First-principles data

Crystal, Space group, Case, Method, Remark, Result, experiment
LaPdAuSn2, P4/nmm, +1.5% uniaxial strain along [110], TPSS, -, density of states within about 0.2 eV of the Fermi level 0.416 states/eV per atom, -
Ag₈Al, "I4/mmm, tetragonal", -, r2SCAN+SOC, -, volume 17 Å³ per atom, -
Nb₂VN₃, "Cm, monoclinic", -1.2% uniaxial strain along [100], r2SCAN meta-GGA, -, longest distance from N to its first shell of neighbours 2.226 Å; mean transverse strain 0.286 %, -
TiPtS₂Se₂, "P-3m1, trigonal", -1.5% biaxial strain in the (11-20) plane, rVV10, -, computed band gap 0.0 eV, -
V₆CrRu, "P4/mmm, tetragonal", -, DFT (PBEsol), -, density of states within about 0.2 eV of the Fermi level 1.008 states/eV per atom, -
Mo₂O₂ICl₇, "P1, triclinic", at 1 GPa, rev-vdW-DF2, doubtful, hole mass (harmonic mean over directions) 1.866 m_e, -
Ba2CoMoO6, Fm-3m, -, DFT (PBEsol), -, elastic constant C44 88.86 GPa; largest spin moment on one atom 2.596 μB; Poisson's ratio (Hill average) 0.308; longitudinal speed of sound in a polycrystal 5.917 km/s; transverse speed of sound in a polycrystal 3.114 km/s; elastic Debye temperature 443.9 K, "ordered moment = 2 μB (for Co, 4 K, neutron diffraction)"
Pb₃SnS₄, "Cmmm, orthorhombic", at 3 GPa, DFT-LDA, -, volume 23 Å³ per atom, -